Simulation summary

We ran r²SCAN on AuCuPt2 [I4/mmm] and found that its theoretical bandgap is 0.00 eV.

We ran r²SCAN on AuZn [I41/amd] and found that its average DOS within approximately ±0.2 eV of the Fermi level is 0.167 states/eV per atom and its average band velocity magnitude at EF is 13.06 10⁵ m/s.

When HfW2AlN4 [P3m1] is calculated with HSE06, the average DOS within approximately ±0.2 eV of the Fermi level is 0.448 states/eV per atom.

We ran r²SCAN on Cl2GaI3Na4 [Cm] and found that its reciprocal of the direction-averaged inverse hole effective mass is 2.272 mₑ, its Γ-point frequency of the computational cell's topmost phonon branch is 173.8 1/cm and its formation energy referenced to the C2/m phases of Na4GaI5 and Na4GaCl5 is 27.49 meV/atom.

When AgZrSe2 [P-3m1] is calculated with r²SCAN, the E_form is -1.00 eV atom⁻¹.

We ran GGA-PBEsol on AsBaHMg [P3m1] (constrained to the BaMgSbH lattice) and found that its theoretical lowest direct bandgap is 1.432 eV.

We ran GGA-PBEsol on chalcopyrite CdSiAs2 [I-42d] and found that its volume per atom is 23.8 Å³/atom.

We ran GGA-PBEsol on YMn2Sn2 [I4/mmm] (on the lattice of YMn2Ge2) (remark: without LO-TO splitting) and found that its highest Γ-point phonon frequency is 343 1/cm.

We ran PBEsol+U on CuFr2I6Mo [Fm-3m] (at 1.5 GPa) (remark: not the ground state) and found that its net magnetic moment μ is 0.30 μB per atom.

We ran r²SCAN+D3(BJ) on Ba2O9SrW2 [R-3m] (remark: doubtful: it includes the strain energy of another functional's geometry) and found that its formation energy referenced to the R-3m phases of Ba3W2O9 and Sr3W2O9 is -6.902 meV/atom.

We ran PBEsol+D3 on Hg4S3Te [P-4m2] and found that its volume per atom is 26.8 Å³/atom.

When CN2Ti4 [I4/mmm] is calculated with GGA-PBEsol (remark: doubtful: two programs disagree under PBEsol), the bulk modulus B0 is 240 GPa.

We ran rVV10 on S5TeZr3 [P3m1] and found that its average DOS within approximately ±0.2 eV of the Fermi level is 0.244 states/eV per atom, its GH is 21.55 GPa, its polycrystalline Young's modulus (Hill) is 53.92 GPa, its C11 is 110.5 GPa, its C12 is 24.37 GPa and its C13 is 12.42 GPa.

When Ni2B (dinickel boride) [I4/mcm] (biaxial ε∥ = +1%, (001) plane) is calculated with r²SCAN (remark: without LO-TO splitting), the highest Γ-point phonon frequency is 479 1/cm.

Experiment gives Al3Zr2 (Fdd2) a formation enthalpy of -298 kJ/mol (orthorhombic Al3Zr2 type (oF40), 298 K, solution calorimetry in liquid Al). We ran r²SCAN on Al3Zr2 [Fdd2] and found that its E_form is -0.58 eV atom⁻¹.

When InSbSe3 [P21/m] is calculated with PET-OMAD-S (machine-learned potential), the E_form is -0.37 eV atom⁻¹.